First-principles data

Ti-Al-Pt compound Ti2Al3Pt3 in No. 166; PBEsol (remark: doubtful: the average over energy may be far from the value at the Fermi level itself, and can even change the other way); mean density of states in a window of roughly ±0.4 eV centred on E_F 0.627 states/eV per atom
iron chromium oxide Fe2Cr3O8 in No. 160; LDA+U; mean density of states in a window of roughly ±0.4 eV centred on E_F 0.225 states/eV per atom; electron spin polarization in an energy window around E_F 99.92 %; maximum atom-resolved spin moment 4.034 μB
BaAg2 in Cmmm; HSE06; mean density of states in a window of roughly ±0.4 eV centred on E_F 0.357 states/eV per atom
lanthanum copper sulfide LaCuS3 in No. 167; PBEsol; mean density of states in a window of roughly ±0.4 eV centred on E_F 0.400 states/eV per atom
MnGe2 in I4/mcm; PBEsol; mean density of states in a window of roughly ±0.4 eV centred on E_F 0.669 states/eV per atom; electron spin polarization in an energy window around E_F 7.42 %; maximum atom-resolved spin moment 1.517 μB; E_MCA (positive: easy axis, negative: easy plane) -0.031 meV atom⁻¹; magnetocrystalline anisotropy energy density (positive for an easy axis) -0.352 MJ/m³; orbital moment of the most magnetic element 0.021 μB
Ni2AuIn in P4/mmm; MGGAC; mean density of states in a window of roughly ±0.4 eV centred on E_F 0.509 states/eV per atom
Sc-Au-Al compound ScAuAl in No. 190, +0.8% biaxial strain parallel to (10-10); PBEsol; mean density of states in a window of roughly ±0.4 eV centred on E_F 0.470 states/eV per atom; direction-averaged in-plane stress σ_ip (positive for tension) 1.433 GPa
gold indium tin antimonide Au4In3Sn3Sb2 in No. 160; LDA; mean density of states in a window of roughly ±0.4 eV centred on E_F 0.442 states/eV per atom
PdNi6Au3Sn2 in P-3m1; r2SCAN; mean density of states in a window of roughly ±0.4 eV centred on E_F 0.733 states/eV per atom
hafnium titanium zirconium oxide HfTiZr2O2 in No. 1, 3 GPa; WC; mean density of states in a window of roughly ±0.4 eV centred on E_F 0.385 states/eV per atom
cesium nickel rhodium sulfide Cs2NiRhS4 in No. 13, -3% [010] uniaxial strain; r2SCAN; mean density of states in a window of roughly ±0.4 eV centred on E_F 0.298 states/eV per atom; electron spin polarization in an energy window around E_F 93.21 %; maximum atom-resolved spin moment 0.960 μB; energy difference ΔE with respect to the unstrained lattice 6.479 meV atom⁻¹; uniaxial tensile stress (negative in compression) -3.010 GPa
Ag12CuAu in Cmmm, -0.5% uniaxial strain along [100]; r2SCAN; mean density of states in a window of roughly ±0.4 eV centred on E_F 0.253 states/eV per atom
tantalum tungsten molybdenum selenide Ta2WMoSe8 in No. 187, -0.8% [11-20] uniaxial strain; HSE06+D3(BJ); mean density of states in a window of roughly ±0.4 eV centred on E_F 0.265 states/eV per atom
W-Ta-Al compound WTa2Al8 in No. 12; AM05; mean density of states in a window of roughly ±0.4 eV centred on E_F 0.398 states/eV per atom
LaCr4Se8 in R-3m, spins alternating (10-10) planes; LAK; mean density of states in a window of roughly ±0.4 eV centred on E_F 0.329 states/eV per atom; maximum atom-resolved spin moment 3.001 μB
C18H12CuS12 in P-1; LDA; mean density of states in a window of roughly ±0.4 eV centred on E_F 0.127 states/eV per atom
tin ditelluride in No. 205, -3% biaxial strain parallel to (111); r2SCAN (remark: doubtful); mean density of states in a window of roughly ±0.4 eV centred on E_F 0.453 states/eV per atom
cobalt iron silicide Co2FeSi in No. 221; PBEsol; mean density of states in a window of roughly ±0.4 eV centred on E_F 0.833 states/eV per atom; electron spin polarization in an energy window around E_F -53.66 %; maximum atom-resolved spin moment 2.715 μB; ΔE relative to the Fm-3m configuration 43.32 meV atom⁻¹; vs experimental value: Co2FeSi (L2_1 full Heusler, Fm-3m): ordered moment = 2.6 μB (for Fe, 300 K, XMCD at L2)
Ba5V5O14 in P-3m1; PBEsol; mean density of states in a window of roughly ±0.4 eV centred on E_F 0.389 states/eV per atom; electron spin polarization in an energy window around E_F 50.64 %; maximum atom-resolved spin moment 1.591 μB
strontium tantalum oxide Sr6TaO8 in No. 225, -3% biaxial strain parallel to (001); HSE06; mean density of states in a window of roughly ±0.4 eV centred on E_F 0.271 states/eV per atom
iron gallium phosphide Fe8GaP4 in No. 87; r2SCAN; mean density of states in a window of roughly ±0.4 eV centred on E_F 0.669 states/eV per atom; electron spin polarization in an energy window around E_F -15.51 %; maximum atom-resolved spin moment 2.541 μB
Mo-W-Ru compound Mo6W5Ru in No. 71, using the Ta6W5Ru cell parameters; r2SCAN; mean density of states in a window of roughly ±0.4 eV centred on E_F 0.768 states/eV per atom
Hf6MnAsP in No. 174, in the ferromagnetic phase; r2SCAN; mean density of states in a window of roughly ±0.4 eV centred on E_F 0.632 states/eV per atom; electron spin polarization in an energy window around E_F -1.48 %
Ta-Fe-Co compound Ta10FeCo in No. 139; r2SCAN; mean density of states in a window of roughly ±0.4 eV centred on E_F 0.915 states/eV per atom; electron spin polarization in an energy window around E_F 12.75 %; maximum atom-resolved spin moment 1.692 μB
La-Pd-Zn compound LaPdZn in No. 62, -1% [001] uniaxial strain; HSE12s; mean density of states in a window of roughly ±0.4 eV centred on E_F 0.549 states/eV per atom
tungsten chromium sulfide WCrS6 in No. 129; PBEsol; mean density of states in a window of roughly ±0.4 eV centred on E_F 0.681 states/eV per atom; electron spin polarization in an energy window around E_F 14.66 %; maximum atom-resolved spin moment 0.333 μB
purple tungsten oxide in No. 10, -0.75% biaxial strain parallel to (001); optB86b-vdW; mean density of states in a window of roughly ±0.4 eV centred on E_F 0.188 states/eV per atom
Ba4Pd4Li3AuZn4 in No. 160; BEEF-vdW; mean density of states in a window of roughly ±0.4 eV centred on E_F 0.511 states/eV per atom
insizwaite (platinum dibismuthide); PBEsol; mean density of states in a window of roughly ±0.4 eV centred on E_F 0.380 states/eV per atom
Pd10SeS7 in No. 1; HSEsol; mean density of states in a window of roughly ±0.4 eV centred on E_F 0.318 states/eV per atom
Ti-Ru-Co-Cu compound Ti3RuCoCu in No. 139, ordered, space group I4/mmm, 100% unlike pairs; r2SCAN; mean density of states in a window of roughly ±0.4 eV centred on E_F 0.750 states/eV per atom; electron spin polarization in an energy window around E_F 20.02 %; maximum atom-resolved spin moment 1.294 μB
Ti3Ru2Ir in P4/mmm; LDA; mean density of states in a window of roughly ±0.4 eV centred on E_F 0.807 states/eV per atom